DFT results

r2SCAN gives K₃ScCr₂S₆ in C2/m an electron effective mass of 2.50 m_0. r2SCAN predicts that Zn5Ga2Al2 in Imma has a mean net atomic charge of Zn from Bader analysis of -0.27 e, a mean net atomic charge of Ga from Bader analysis of -0.12 e and a mean net atomic charge of Al from Bader analysis of 0.81 e. r2SCAN+rVV10 predicts that CaHfZnSb3 in P21/m has a σ_abs/V for a small spherical nanoparticle in water at λ = 400–700 nm of 13 μm²/μm³ and a σ_abs/V for a small spherical nanoparticle in water at λ = 700–1350 nm of 6.6 μm²/μm³. r2SCAN predicts that Cu₃O₄ in P2₁/c has a net magnetic moment μ of 0.11 μB/atom. r2SCAN predicts that Mg₂Ag₃Zn₃ in Pmmm has an elastic stiffness constant C11 of 114 GPa, an elastic stiffness constant C12 of 54.5 GPa, an elastic stiffness constant C13 of 79.7 GPa, an elastic stiffness constant C22 of 118 GPa, an elastic stiffness constant C23 of 75.2 GPa and an elastic stiffness constant C33 of 84.3 GPa. r2SCAN predicts that Fe₂AlGe in P4/mmm (remark: metallic, and in good metals electrons carry most of the heat) has a K/μ of 1.95, a longitudinal elastic wave velocity (vl) of 5.07 km/s, a shear-wave speed cs of 2.80 km/s, an average acoustic velocity of 3.12 km/s, a Debye characteristic temperature of 403 K and a minimum lattice thermal conductivity κ_min of 1.1 W/(m·K). r2SCAN gives ZrRuPdGa in I4̄m2 a σ_abs/V for a small spherical nanoparticle in water at λ = 400–700 nm of 11 μm²/μm³ and a σ_abs/V for a small spherical nanoparticle in water at λ = 700–1350 nm of 4.6 μm²/μm³. r2SCAN gives Fe₆GaSi in P4/mmm a Fe 3d projected DOS at the Fermi level (states/eV per Fe atom) of 0.38, a Ga 4s projected DOS at the Fermi level (states/eV per Ga atom) of 0.018, a Ga 4p projected DOS at the Fermi level (states/eV per Ga atom) of 0.32 and a Si 3p projected DOS at the Fermi level (states/eV per Si atom) of 0.41. r2SCAN gives TiRh₄Ir in Cmmm a Drude plasma frequency of 5.24 eV, a Fermi velocity vF (rms) of 3.92 ×10⁵ m/s, a product of resistivity and mean free path of 7.91 ×10⁻¹⁶ Ω m², a smallest principal plasma frequency of 4.26 eV, a ħω_p (max) of 5.86 eV and a product of resistivity and electron mean free path along the most favourable axis of 6.67 ×10⁻¹⁶ Ω m². r2SCAN + SOC predicts that La₂BiAs₃ in Imm2 has a band gap Eg including spin-orbit coupling (r2SCAN) of 0.00 eV. Experiment gives InO(OH) (Pmn21) an optical gap of 3.7 eV (at an unstated temperature, by diffuse reflectance, on a powder). HSE06 predicts that InO(OH) in Pmn2₁ has a calculated minimum direct energy gap of 3.53 eV and a calculated band gap including spin-orbit coupling of 3.53 eV. r2SCAN predicts that CrMnCo₂ in I4/mmm has an avg. Bader vol. (Cr) of 11.0 Å³, an avg. Bader vol. (Mn) of 11.6 Å³ and an avg. Bader vol. (Co) of 12.7 Å³.